Calculated properties

crystal; symmetry; system; functional; remark; result; expt.
B2 NiAl; Pm-3m; at 12 GPa; DFT (r2SCAN); -; "unit-cell parameter a 2.805 angstrom; mass per unit volume 6.445 g/cm3; mean nearest-neighbour distance 2.429 angstrom; minimum first-shell coordination distance d_min of Al 2.429 angstrom; maximum distance from Al to its first-shell neighbors 2.429 angstrom; volumetric change -5.793 %"; "NiAl (B2, Pm-3m) at ambient pressure: density = 5.98 g/cm³; NiAl (Pm-3m) at ambient pressure: a = 2.887 Å (298 K)"
RbBr; Pm-3m; on the lattice of CsBr; DFT-LDA; -; calculated bandgap energy 3.68 eV; unstrained RbBr (rocksalt, Fm-3m): band gap = 7.4 eV
Si2CGe; Pmm2; -; DFT (PBEsol); -; average volume per atom 15.5 Å3/atom; -
orthorhombic TaNiAl; Cmmm, No. 65; -; MACE-MPA-0 (machine-learned potential); doubtful: it relaxed to a cell whose proportions differ from the given one's by over 8%; average volume per atom 14.5 Å3/atom; -
cubic Fe3GaC; Pm-3m, No. 221; -; DFT (PBEsol); -; net magnetic moment μ 0.61 μ_B/atom; -
2H-silicon carbide; -; -; PET-OMat-S+D3(BJ) (machine-learned potential); -; average volume per atom 10.3 Å3/atom; volume = 10.34 Å³/atom (diffraction)
monoclinic ordered SnS0.75Se1.25; Cm, No. 8; -2% biaxial strain parallel to (100); PBE+D3(BJ); -; "orientationally averaged effective hole mass (harmonic average) 0.445 m₀; elastic strain energy 8.013 meV/atom; average of the two in-plane principal stresses (tension taken as positive) -2.707 GPa"; -
tetragonal Fe2Co3Ag3; P4mm, No. 99; -; DFT (PBE); -; "density of states N(E) averaged over approximately E_F ± 0.2 eV 0.805 states/eV per atom; highest spin moment of any atom 2.932 μ_B"; -
tetragonal SnNiPF; P4/mmm, No. 123; pressure: 12 GPa; PET-OMat-S (machine-learned potential); -; average volume per atom 15.1 Å3/atom; -
hexagonal K5CuSe3; P-62m, No. 189; +1.5% biaxial strain parallel to (0001); hybrid DFT (HSE06); -; calculated bandgap energy 1.58 eV; -
trigonal InGaNAs; P3m1, No. 156; -; DFT (PBE); -; "density of states N(E) averaged over approximately E_F ± 0.2 eV 0.330 states/eV per atom; average Fermi velocity 4.484 10⁵ m/s"; -
KRbPb2O3; R-3m; -; DFT-LDA; without LO-TO splitting; maximum zone-center phonon frequency (no LO-TO splitting) 669 cm-1; -
CdInGaTe4; P222; -; DFT (PBEsol); -; average volume per atom 33.1 Å3/atom; -
InSe; R3m; -; MACE-MPA-0+D3(BJ) (machine-learned potential); -; average volume per atom 30.2 Å3/atom; -
Pb2ZrTiO6; P4/mmm; -; PW91; -; calculated min. direct gap 1.681 eV; -
hcp scandium; -; -; r2SCAN+rVV10; -; average volume per atom 24.7 Å3/atom; volume = 24.97 Å³/atom (diffraction)